Simulation summary

Compound & Symmetry & Case & Method & Remark & Result & observed \\
\hline
cubic SrTiO3 & Pm-3m & - & r2SCAN & - & bulk modulus B 189 GPa & bulk modulus = 176 GPa (tausonite, powder, isothermal, static compression) \\
N6 Nb3 Ta2 Ti1 & P3m1 & +0.8% biaxial strain in the (0001) plane & PET-MAD-S 1.6 (machine-learned potential) & - & E$_{strained}$ − E$_{unstrained}$ 2.597 meV/atom; average in-plane normal stress (+ tensile, − compressive) 4.776 GPa & - \\
C1 P1 Rb1 Ti2 & P4mm & - & PET-MAD-S 1.6 (machine-learned potential) & - & enthalpy of formation -0.55 eV/atom & - \\
C6 Hf1 Si5 & P3m1 & - & r2SCAN & doubtful: it includes the strain energy of another functional's geometry & enthalpy of formation -0.26 eV/atom & - \\
Ga4AsSb2P & Pm & on the lattice of In4AsSb2P & PBE & - & calculated energy band gap 0.00 eV & - \\
Br2 Cs1 I1 Pb1 & P4/mmm & -0.8% biaxial strain in the (100) plane & PBEsol & - & mean atomic volume 42.8 Å³ per atom & - \\
Hg1 Te4 Zn3 & P$\bar{4}$3m & P-42m order & PW91 & - & calculated energy band gap 0.74 eV & - \\
perovskite potassium tantalate & - & - & HSE06@PBE & - & calculated energy band gap 3.96 eV & band gap = 3.5 eV (perovskite, approximate) \\
GeSi11 & P3m1 & - & MACE-MPA-0 (machine-learned potential) & - & bulk modulus B 85 GPa & - \\
2H-copper aluminum oxide & - & at 15 GPa & GW (G0W0@PBEsol) & - & calculated lowest direct band-gap energy E$_{dir}$ 3.422 eV & - \\
beryllium (Be) & P6$_3$/mmc & - & r2SCAN+D3(BJ) & - & near-Fermi-level density of states (DOS, window half-width ≈ 0.2 eV) 0.064 states/eV per atom & - \\
cinnabar CdTe & P3121 & on the lattice of HgTe & optB88-vdW & - & elastic constant C$_{44}$ 16.23 GPa; Poisson's ratio (Hill) 0.284; longitudinal wave velocity of the polycrystalline aggregate 2.860 km/s; aggregate shear-wave velocity V$_S$ 1.569 km/s; Debye temperature derived from elastic moduli 162.3 K & unstrained CdTe (F-43m): longitudinal speed of sound = 3.08 km/s; unstrained CdTe (cubic, F-43m): Debye temperature = 160 K; unstrained CdTe (zincblende, F-43m): Poisson's ratio = 0.41, transverse speed of sound = 1.7 km/s (300 K) \\
Mo2 S3 Se1 & P3m1 & +1.5% biaxial strain in the (0001) plane & LDA & - & calculated lowest direct band-gap energy E$_{dir}$ 1.223 eV & - \\
alpha-magnesium sulfate & - & - & HSE06@PBE & - & calculated energy band gap 7.65 eV & - \\
manganese selenide (MnSe) & Fm$\bar{3}$m & - & LDA & doubtful & near-Fermi-level density of states (DOS, window half-width ≈ 0.2 eV) 0.732 states/eV per atom & - \\
Mg1 O2 Zn1 & P3m1 & -1.5% biaxial strain in the (0001) plane & PBE & - & E$_{strained}$ − E$_{unstrained}$ 3.487 meV/atom; average in-plane normal stress (+ tensile, − compressive) -2.907 GPa & - \\
Al2 As1 Sb1 & Cm & - & HSE06@PBE & - & calculated energy band gap 1.25 eV & - \\
rock-salt LiBr & Fm-3m & at 1.5 GPa & PW91 & - & mean atomic volume 19.8 Å³ per atom & LiBr (Fm-3m) at ambient pressure: volume = 20.81 Å³/atom (diffraction) \\
Nb1 O8 Ru2 Ti1 & Cmmm & - & PBEsol & doubtful & mean atomic volume 10.7 Å³ per atom & - \\
Ag1 Ca2 Co1 & P4/mmm & +2% biaxial strain in the (001) plane & PBEsol & - & lattice parameter a 3.510 angstrom; c 7.030 angstrom; density 4.735 g/cm^3; mean nearest-neighbor separation 2.998 angstrom; shortest Ag–neighbor distance in the first coordination shell 3.136 angstrom; longest Ag–neighbour distance in the first coordination sphere 3.515 angstrom & - \\
O6 Pb1 Sr1 Ti2 & P4/mmm & -1% biaxial strain in the (001) plane & HSE03 & - & calculated lowest direct band-gap energy E$_{dir}$ 3.087 eV & - \\
As1 In1 S1 Te2 & - & free-standing 2D crystal, on the lattice of InSbSTe2 & PBE & doubtful & ionization energy 6.14 eV & - \\
Ba2 La1 O6 Ta1 & C2/m & -2% biaxial strain in the (001) plane & HSE06@PBE & - & calculated energy band gap 5.27 eV & - \\
PtSe2 & - & sheet, on the lattice of PtS2 & SCAN & - & electron affinity χ 4.18 eV & - \\